Crystal & Symmetry & Case & Method & Remark & Result & expt. \\
\hline
Al$_{6}$Cu$_{2}$AgCo & P3m1 & - & hybrid DFT (HSE06) & - & ΔH$_{f}$ -0.20 eV per atom & - \\
2H-tungsten(IV) sulfide & - & +3.6% shear strain between [11-20] and [1-100] & r²SCAN+D3(BJ) & doubtful & electron effective mass m* 0.55 mₑ & - \\
Ca$_{2}$Sr$_{2}$Sb$_{2}$Se & I4/mmm & - & DFT (PBEsol) & - & ΔH$_{f}$ -1.23 eV per atom & - \\
Ag$_{7}$Co & Fm$\bar{3}$m & - & DFT (r2SCAN) & not the ground state & ΔH$_{f}$ 0.13 eV per atom & - \\
AuCrSe$_{4}$ & P2/m & spins parallel & DFT (PBEsol) & - & mean atomic volume 21.2 Å^3/atom & - \\
Hf9Co11 & I4/m & - & HISS & doubtful: the run may have ended in a false, metastable or unconverged electronic or spin state & DOS near E$_{F}$ (about ±0.4 eV) 0.284 states/eV per atom & - \\
Co5Ru2 & C2/m & - & SevenNet-0 (machine-learned potential) & - & ΔH$_{f}$ 0.08 eV per atom & - \\
Ni$_{2}$MgO$_{3}$ & C2/c & - & DFT (r2SCAN) & not the ground state & largest on-site spin moment 1.677 Bohr magnetons; configurational energy (Immm ordering taken as zero) 0.086 meV atom⁻¹ & - \\
discandium trisulfide & Fddd & -1.2% biaxial strain in the (001) plane & DFT (PBEsol) & - & mean atomic volume 20.2 Å^3/atom & - \\
YGe$_{2}$TaO$_{8}$ & I$\bar{4}$m2 & +4.5% uniaxial strain along [001], other dimensions held & DFT (PBEsol) & doubtful & hole effective mass (harmonic mean over directions) 1.176 mₑ & - \\
AuSr$_{2}$AsO$_{6}$ & C2/m & -0.75% biaxial strain in the (010) plane & DFT (PBEsol) & - & hole effective mass (harmonic mean over directions) 2.829 mₑ; total energy per atom referenced to zero strain 1.107 meV atom⁻¹; direction-averaged in-plane stress σ$_{ip}$ (positive for tension) -1.565 GPa & - \\
C$_{20}$H$_{20}$F$_{6}$O$_{4}$PS$_{12}$ & P$\bar{1}$ & - & HSE06+D3(BJ) & - & mean atomic volume 11.7 Å^3/atom & volume = 12.20 Å³/atom (293 K, diffraction) \\
ordered CdS$_{0.4}$Se$_{0.6}$ & I4/mmm & -3.6% uniaxial strain along [001], other dimensions held & DFT (PBEsol) & - & DOS near E$_{F}$ (about ±0.2 eV) 0.247 states/eV per atom; total energy per atom referenced to zero strain 14.19 meV atom⁻¹; uniaxial stress (tension positive) -5.961 GPa & - \\
Sn$_{2}$GaAlCa$_{2}$H$_{2}$ & P3m1 & - & MACE-MPA-0 (machine-learned potential) & without LO-TO splitting & highest optical phonon frequency at Γ 1389 cm^-1 & - \\
lanthanum lutetium oxide & Imma & - & hybrid DFT (HSE06) & - & calculated min. direct gap 5.265 eV; hole effective mass (harmonic mean over directions) 0.895 mₑ & LaLuO3 (Pnma): optical gap = 5.6 eV (at an unstated temperature, on a single crystal) \\
TiZrRb$_{4}$As$_{4}$ & I222 & - & DFT (r2SCAN) & - & polycrystalline shear wave velocity 1.491 km s⁻¹; Debye temperature from elastic wave velocities 151.3 K & - \\
Ba2BiTaO6 & C2/m & +1.5% uniaxial strain along [001] & DFT (r2SCAN) & - & median photon energy of the optical transitions 7.009 eV; total energy per atom referenced to zero strain 1.780 meV atom⁻¹; uniaxial stress (tension positive) 2.550 GPa & - \\
PtSn$_{2}$VS$_{8}$ & P$\bar{3}$m1 & - & rev-vdW-DF2 & - & mean atomic volume 20.6 Å^3/atom & - \\
MgCaRb$_{2}$Sb$_{2}$ & P$\bar{4}$m2 & - & hybrid DFT (HSE06) & - & calculated min. direct gap 1.814 eV & - \\
ordered Mg$_{0.25}$Hg$_{0.75}$Se & C2/m & - & PET-MAD-S 1.6 (machine-learned potential) & without LO-TO splitting & highest optical phonon frequency at Γ 234 cm^-1 & - \\
Ba3Te2O9 & R-3m & - & evGW@r²SCAN & - & calculated E$_{g}$ 2.29 eV & - \\
CoFeB$_{2}$ & P1 & - & DFT (PBEsol) & - & calculated E$_{g}$ 0.00 eV & - \\
MgRbK$_{3}$P$_{2}$ & R3m & on the lattice of K3RbCdP2 & DFT (r2SCAN) & - & calculated min. direct gap 0.975 eV & - \\
IrB2 & Pmmn & - & hybrid DFT (HSE06) & doubtful: it includes the strain energy of another functional's geometry & ΔH$_{f}$ -0.15 eV per atom & - \\